Compound	Symmetry	Case	Functional	Remark	Result	experiment
B8 MgTe	-	+4.5% biaxial strain in the (0001) plane	M06-SX	-	calculated smallest valence-to-conduction band gap at the same k-point 2.003 eV; direction-averaged hole mass mh (harmonic mean) 0.285 m₀; strain energy 33.49 meV atom⁻¹; mean in-plane normal stress in the tension-positive convention 4.324 GPa	unstrained MgTe (zincblende, F-43m): band gap = 3.4 eV (direct, low temperature)
WV2C	Cmcm	-	PET-OMat-S (machine-learned potential)	-	heat of formation -0.27 eV atom⁻¹	-
Co₅Cu	Cmmm	-	hybrid DFT (HSE06)	doubtful: the cell isn't fully relaxed	net spin moment 1.65 μ_B/atom	-
GaSc₃	Immm	-	SevenNet-0 (machine-learned potential)	-	bulk modulus K 62 GPa	-
CoCrTe	Cmcm	at 4 GPa	optB86b-vdW	-	calculated VBM–CBM gap 0.00 eV	-
Al₂FeIr₂MnNb₂	P4̄m2	-0.75% biaxial strain in the (001) plane	MACE-MPA-0 (machine-learned potential)	-	strain energy 0.733 meV atom⁻¹; mean in-plane normal stress in the tension-positive convention -1.077 GPa	-
C₆H₈N₂O₂	P2₁/c	-	HSE06+D3	-	calculated smallest valence-to-conduction band gap at the same k-point 3.351 eV	-
Pb3CdS4	Imma	-	sX-LDA	-	calculated VBM–CBM gap 0.94 eV	-
C₄H₆Cl₁₀Si₄	P1̄	at 2 GPa	DFT-LDA	-	atomic volume 14.9 Å3/atom	C4H6Cl10Si4 (P-1) at ambient pressure: volume = 18.94 Å³/atom (293 K, diffraction)
HfLu₂MgO₆	R3	-	DD-r2SCANH	-	calculated smallest valence-to-conduction band gap at the same k-point 7.382 eV; median optical transition energy 12.33 eV	-
MoN₄Na₂Sn	I4̄	-	DFT (PBEsol)	-	effective mass of electrons 0.50 m₀	-
NaCuPS4	I-4	-	PET-OMat-S (machine-learned potential)	-	atomic volume 23.4 Å3/atom	-